Computed values

[DFT-r2SCAN] Pb3GeO6 [R-3, no. 148], at the lattice parameters of Pb3SnO6 (remark: doubtful): mean electronic relative permittivity = 9.407, long-wavelength refractive index (mean over directions) = 3.067
[DFT-PBEsol] zincblende indium antimonide: mean lattice thermal conductivity at 300 K = 13.89 W/(m K), mean lattice thermal conductivity at 300 K with a single isotope of each element = 13.97 W/(m K); vs experimental value: thermal conductivity 18 W/(m K) (1e+17 carriers per cm³, 273 K, n-type)
[DFT-r2SCAN] LaCdSi [P6_3/mmc, no. 194]: lowest optical phonon at the zone centre (negative if imaginary) = 61.31 cm⁻¹
[DFT-HSE06] Ir2RhPt [Pmm2, no. 25]: density of states within about 0.2 eV of the Fermi level = 0.792 states/eV per atom, mean Fermi velocity = 5.745 10⁵ m/s
[DFT-HSE06] ScRhPt2 [P4/mmm], +2% uniaxial strain along [100]: lowest optical phonon at the zone centre (negative if imaginary) = 119.5 cm⁻¹
[LDA (VWN)] GaAl2P2As [P3m1, no. 156]: theoretical smallest direct gap = 1.444 eV
[DFT-PBEsol] oP10-iron tetraboride: elastic Debye temperature = 1115 K
[DFT-r2SCAN] Al3As2Sb [P3m1, no. 156], +2% biaxial strain parallel to (0001): lowest optical phonon at the zone centre (negative if imaginary) = 58.36 cm⁻¹, mean lattice thermal conductivity at 300 K = 41.38 W/(m K), lattice thermal conductivity across the c axis at 300 K = 46.50 W/(m K), lattice thermal conductivity along the c axis at 300 K = 31.16 W/(m K), mean lattice thermal conductivity at 300 K with a single isotope of each element = 42.14 W/(m K)
[SCAN+rVV10] GeSe2 (germanium diselenide) [I-42d, no. 122]: theoretical band gap = 1.71 eV; vs experimental value: GeSe2 (P21/c): band gap 2.74 eV (at an unstated temperature)
[DFT-r2SCAN] ordered PbSnSeTe0.5S0.5 [Cm, no. 8], ε_[010] = +0.8%, uniaxial: volume = 29.4 Å³/atom
[optPBE-vdW] Ti3Mo2Cu [P4/mmm]: volume = 15.6 Å³/atom
[PBEsol+SOC] BiCrO3 (bismuth chromite) [R3c, no. 161]: net moment = 0.00 μB/atom; vs experimental value: BiCrO3 (C2/c): saturation moment per atom 0.01 μB (in a saturating field, approximate weak net moment of antiferromagnet, below 120 K)
[DFT-PBEsol] LuIn6GaN8 [P3m1, no. 156]: bulk modulus = 138 GPa
[DFT-PBEsol] KCuH2 [I-42d, no. 122]: elastic constant C13 = 26.06 GPa, elastic constant C33 = 46.02 GPa, elastic constant C44 = 14.49 GPa, Poisson's ratio (Hill average) = 0.298, longitudinal speed of sound in a polycrystal = 4.129 km/s, transverse speed of sound in a polycrystal = 2.214 km/s
[DFT-HSE06] ordered Mg0.2Zn0.8Te0.8S0.2 [I-4, no. 82]: theoretical smallest direct gap = 2.388 eV
[DFT-PBEsol] CuSi [Pm-3m, no. 221] (remark: without LO-TO splitting): top optical phonon = 159 cm-1
[r2SCAN+rVV10] Mo4STe7 [P3m1], -2% uniaxial strain along [0001]: volume = 24.2 Å³/atom
[DFT-PBEsol] Au2ZnSiS4 [Pmn2_1, no. 31], (001)-plane biaxial strain: -3.6%, cell clamped out of plane (remark: without LO-TO splitting): top optical phonon = 548 cm-1
[r2SCAN+rVV10] Ga4NP2As [Cm, no. 8], +2.4% biaxial strain parallel to (001) (remark: doubtful: the gap is so narrow that the bands may be crossed or inverted): theoretical band gap = 0.02 eV
[DFT-HSE06] ordered Hf0.5Ti1.5TaN3 [P-6m2, no. 187]: theoretical band gap = 0.00 eV
[TPSS] SnHfO3 [P2_1/m, no. 11]: energy of formation = -2.67 eV/atom
[HISS] Ti3C [Immm, no. 71]: density of states within about 0.2 eV of the Fermi level = 0.581 states/eV per atom, mean Fermi velocity = 3.737 10⁵ m/s
[DFT-HSE06] CeSnO4 [P4/nmm, no. 129], 2:2 superlattice: energy of formation = -2.45 eV/atom
[DFT-HSE06] RbIrS2 [R-3m], on the lattice of KIrS2: theoretical band gap = 2.34 eV
[DFT-r2SCAN] ordered CsLi2As0.5Sb0.5 [Pmm2, no. 25] (remark: without LO-TO splitting): top optical phonon = 436 cm-1
[B3PW91] ordered Cd0.25Zn0.75S0.75Se0.25 [R3m, no. 160]: theoretical smallest direct gap = 2.647 eV
[DFT-PBEsol] NaFe2BiO6 [R3]: density of states within about 0.4 eV of the Fermi level = 0.366 states/eV per atom, spin polarisation near the Fermi level = -25.85 %, shear modulus (Hill average) = 56.42 GPa, Young's modulus (Hill average) = 148.9 GPa, elastic constant C11 = 257.4 GPa, elastic constant C12 = 133.3 GPa
[DFT-HSE06] NbAl4 [R-3m, no. 166]: energy of formation = -0.07 eV/atom
[DFT (LDA)] Pb3SrNb2O9 [P-3m1]: mean electron mass = 0.48 m_e
[DFT-HSE06] InGa4N5 [Imm2]: theoretical smallest direct gap = 2.179 eV; vs experimental value: InGa4N5 (alloy, P63mc): band gap 2.58 eV (film, 51 nm, band-edge photoluminescence peak)
[WC] MgZnPbSnS4 [P2/m, no. 10]: theoretical band gap = 0.00 eV
[EAM (force field)] FePt4 [I4/m, no. 87] (remark: without LO-TO splitting): top optical phonon = 193 cm-1